Simulation summary

rhombohedral Ti7NbN8 (R-3m) by r²SCAN → atomic volume 9.6 Å³/atom
orthorhombic Cs4BiFeO6 (Amm2) by r2SCAN+U → atomic volume 21.2 Å³/atom
monoclinic CuAsTeSe (P21/c) by r²SCAN → atomic volume 26.5 Å³/atom
cubic Tb3Al (Pm-3m) by PBEsol → atomic volume 25.9 Å³/atom
monoclinic BeGe4O9 (P21/m) by r²SCAN → atomic volume 9.2 Å³/atom
orthorhombic BaSn2O5 (Cmce) by HSE06 → atomic volume 14.5 Å³/atom
cubic FeN (Fm-3m) by r²SCAN → atomic volume 9.4 Å³/atom [expt.: FeN (F-43m): volume = 9.99 Å³/atom (diffraction)]
trigonal KNaLiBaInTe3 (P3m1) by r²SCAN → atomic volume 37.7 Å³/atom
orthorhombic BeI2 (Pna21) by r²SCAN → atomic volume 33.6 Å³/atom [expt.: BeI2 (Ibam): volume = 34.29 Å³/atom (diffraction)]
tetragonal Ba2ZrON2 (P4/nmm) by B3LYP → atomic volume 20.1 Å³/atom
tetragonal LiNb3 (P4/mmm) by PBEsol → atomic volume 17.8 Å³/atom
CsSmSiS4 (P212121) by HSEsol → atomic volume 26.8 Å³/atom [expt.: volume = 27.34 Å³/atom (diffraction)]
V2SiO4 (Pnma) by r2SCAN+U → atomic volume 11.1 Å³/atom
hexagonal MgHf3B8 (P6/mmm) by r²SCAN → atomic volume 9.9 Å³/atom
GaO (P42/m) by r²SCAN → atomic volume 16.6 Å³/atom
SiTeS (P21/c) by r²SCAN → atomic volume 31.3 Å³/atom